First-principles data

PBEsol predicts that trigonal Hg2 Se1 Te3 Zn2 (P3m1) has a volume of 29.9 A^3/atom. r2SCAN gives hexagonal tungsten molybdenum chromium nitride W2Mo2CrN5 (P-6m2) (P3m1 ordering, 18% unlike pairs) a volume of 9.8 A^3/atom. r2SCAN gives orthorhombic Hg2 S4 Te1 Zn3 (Imm2) ((001)-plane biaxial strain: -0.8%) a volume of 23.5 A^3/atom. PET-MAD-S 1.6 (machine-learned potential) predicts that orthorhombic scandium gallium germanide ScGaGe (Cmcm) has a volume of 18.2 A^3/atom. PBEsol gives orthorhombic V-Ni-Pd compound V2Ni3Pd3 (Fmmm) a volume of 12.6 A^3/atom. LDA gives SrPbBi2 (P4/mmm) a volume of 29.9 A^3/atom. MACE-MPA-0 (machine-learned potential) predicts that orthorhombic Fe-Co-Pt-Ni compound Fe2CoPt2Ni3 (Pmmm) has a volume of 12.6 A^3/atom. rev-vdW-DF2 gives monoclinic Pb2 S1 Se7 Sn6 (Cm) ((010)-plane biaxial strain: -1%) a volume of 26.8 A^3/atom. In the lab, CaSc2O4 (Pnma) at ambient pressure shows a volume of 11.80 Å³/atom (diffraction). PET-MAD-S 1.6 (machine-learned potential) gives orthorhombic calcium scandium oxide (Pnma) (pressurized to 20 GPa) a volume of 10.5 A^3/atom. EAM (force field) predicts that sigma-Ta2Al (P42/mnm) ((110)-plane biaxial strain: +1.2%) has a volume of 18.3 A^3/atom. rev-vdW-DF2 predicts that hexagonal tantalum niobium rhenium sulfide TaNb2ReS8 (P-6m2) has a volume of 18.9 A^3/atom. PBEsol predicts that V2MoO6 (P-31m) (+1.2% biaxial strain in the (0001) plane) has a volume of 10.1 A^3/atom. HSE06 predicts that monoclinic As1 Ba1 F1 Mg1 O4 (C2/c) has a volume of 14.2 A^3/atom. MACE-MPA-0 (machine-learned potential) predicts that trigonal Pd-In compound Pd2In3 (P-3m1) has a volume of 20.6 A^3/atom. r2SCAN predicts that monoclinic Al1 Sc1 Se2 Te2 Zn1 (C2) has a volume of 29.7 A^3/atom. PET-OMAD-S (machine-learned potential) gives tetragonal tungsten silicide W3Si4 (I4/mmm) a volume of 13.7 A^3/atom. r2SCAN predicts that monoclinic As1 Be2 P3 Si2 (C2) has a volume of 17.2 A^3/atom. PBEsol predicts that Hf7Rh6 (R-3m) has a volume of 17.3 A^3/atom. r²SCAN+D3(BJ) gives monoclinic C2 Cl6 Zn1 (P21/c) (pressurized to 2 GPa) a volume of 21.3 A^3/atom. PET-OMat-S (machine-learned potential) gives MgZnSSe (P2/m) (at 3 GPa) a volume of 18.0 A^3/atom. HSE06+D3 gives monoclinic Hf4 S1 Se9 Sn1 (Cm) a volume of 25.6 A^3/atom. In experiments on unstrained C6H6S6 (P21/c), the volume is 14.51 Å³/atom (293 K, diffraction). PET-OMat-S+D3(BJ) (machine-learned potential) predicts that monoclinic C6H6S6 (P21/c) (+2.4% axial strain in the [010] direction) has a volume of 13.0 A^3/atom. PBEsol predicts that rhombohedral C1 K1 N1 O1 (R3m) has a volume of 19.7 A^3/atom. PBEsol gives CaLaAuSSe2 (Cmcm) (at 4 GPa) a volume of 22.4 A^3/atom.